DFT results

In experiments on CsPbI3 (orthorhombic perovskite, Pnma), the ionisation energy is 6.25 eV (film, UPS with fitted band onset). According to hybrid DFT (HSE06), CsPbI$_3$ (100) (space group Cmcm, No. 63) (9.4 Å film) has an ionization potential of 5.94 eV.

According to DFT (PBEsol), the (100) surface of FrLiPo (space group P4/nmm) (12.9 Å film) has an ionization potential of 3.82 eV.

At the GFN1-xTB (tight binding) level, Zr$_8$Se$_3$S (space group Imm2, No. 44) shows a density of states within about 0.4 eV of the Fermi level of 2.953 states/eV per atom.

According to hybrid DFT (HSE06), an As-for-Se substitution (site 1 of 2) in SrCa$_5$Se$_6$ (space group C2/m, No. 12) (1 in 18) (remark: doubtful: differences from other cells or methods may come from unequal k-meshes, smearings or other settings) has a largest spin moment on one atom of 0.570 μB.

According to hybrid DFT (HSE06), the neutral Pt vacancy (site 1 of 3) in La$_2$Pt$_4$AlGe$_3$ (space group P$\bar{4}$m2, No. 115) (30-atom cell) has a density of states within about 0.4 eV of the Fermi level of 0.408 states/eV per atom.

According to DFT (PBEsol), Hf$_3$MnIr$_2$ (space group P4/mmm, No. 123) has a theoretical band gap of 0.00 eV.

At the hybrid DFT (HSE06) level, a N-for-O substitution (site 3 of 3) in La$_2$CrO$_6$ (space group C2/c, No. 15) (1 in 24) shows a lattice constant a of 14.38 Å, a lattice constant b of 4.416 Å, a lattice constant c of 8.518 Å, a mean distance from the doped site to its 5 nearest neighbours of 2.498 Å and a change in volume per atom of 0.646 %.

According to DFT (PBEsol), a (010)-cut slab of ZrRuIn (about 12 Å thick ({001} on the underlying tetragonal axes), with Ga for the outermost In) has a density of states within about 0.2 eV of the Fermi level of 0.820 states/eV per atom.